Computed values

DFT (PBE) run on Zn2SnO4 (space group Pbam) finished: volume = 12.0 Å³ per atom
SevenNet-l3i5 (machine-learned potential) run on Mo3CrN4 (space group P-3m1) finished: elastic constant C44 = 14.46 GPa, Poisson's ratio (Hill average) = 0.425, longitudinal speed of sound in a polycrystal = 7.128 km/s, transverse speed of sound in a polycrystal = 2.579 km/s, elastic Debye temperature = 405.9 K
DFT (PBE) run on Sr2TiTaO6 (space group P4/mmm) finished: density of states within about 0.4 eV of the Fermi level = 0.217 states/eV per atom
DFT (PBE) run on SrZrO3 (space group Imma) finished: volume = 14.4 Å³ per atom; vs measured: SrZrO3 (Pnma): volume 13.79 Å³/atom (diffraction)
r2SCAN+D3(BJ) run on Ag12Sn3Sb (space group Pmm2) finished: density of states within about 0.4 eV of the Fermi level = 0.252 states/eV per atom
r2SCAN meta-GGA run on In2SeS (space group P63mc), sheet, 1 layer finished: hole mass (harmonic mean over directions) = 3.902 m_e
DFT-LDA run on HfTeSe (space group P3m1), S on the Se site (SSe), sublattice concentration 1/9 finished: density of states within about 0.4 eV of the Fermi level = 0.222 states/eV per atom
DFT (PBE) run on Ga6Te3SeS2, sheet finished: highest zone-centre vibration of the computed cell = 289.8 cm⁻¹